Simulation summary

Compound  Symmetry  System  Method  Atomic volume [Å³/atom]  measured
ZnRuP2  R3m  +1.6% biaxial strain in the (0001) plane  GGA-PBEsol  19  -
C15 CaAl$_2$  Fd$\bar{3}$m, no. 227  -  PET-MAD-S 1.6 (machine-learned potential)  21  volume 21.49 Å³/atom (diffraction)
cubic CsSnBr3  Pm-3m  -  GGA-PBEsol  39  -
HgCdSe2  P3m1  at 2 GPa  PBEsol+D3(BJ)  27  -
hexagonal Ni$_2$In  P6$_3$/mmc, no. 194  external pressure of 2 GPa  r²SCAN  13  Ni2In (P63/mmc) at ambient pressure: volume 13.56 Å³/atom (diffraction)
orthorhombic RuV$_2$NbO$_8$  Cmmm, no. 65  -  SevenNet-0 (machine-learned potential)  11  -
TiNbCl6  Fm-3m  at 2 GPa  AM05  27  -
rhombohedral La$_3$YO$_6$  R$\bar{3}$, no. 148  under biaxial strain of -3% in the (0001) plane  GGA-PBE  17  -
beta-strontium disilicide  I4$_1$/amd, no. 141  -  GGA-PBE  23  volume 22.63 Å³/atom (diffraction)
monoclinic MgZn$_7$O$_8$  Cm, no. 8  under uniaxial strain of +3% in the [100] direction  rigid-ion Morse (force field)  12  -
trigonal ZrNb$_2$N$_3$  P$\bar{3}$m1, no. 164  -  PET-MAD-S 1.6 (machine-learned potential)  11  -
hexagonal tungsten(VI) oxide  P6/mmm, no. 191  external pressure of 8 GPa  GGA-PBEsol  14  WO3 (P6/mmm) at ambient pressure: volume 14.99 Å³/atom (diffraction)
otavite (cadmium carbonate)  -  under biaxial strain of +1.5% in the (10$\bar{1}$0) plane  PET-OMAD-S (machine-learned potential)  12  unstrained CdCO3 (R-3c): volume 11.39 Å³/atom (diffraction)
Tl2InCl3  Cmmm  -  PET-MAD-S 1.6 (machine-learned potential)  28  -
FeCoNi  P3m1  -  EAM (force field)  11  -
orthorhombic Sc$_4$InN$_5$  Immm, no. 71  under biaxial strain of -0.8% in the (010) plane  PET-MAD-S 1.6 (machine-learned potential)  11  -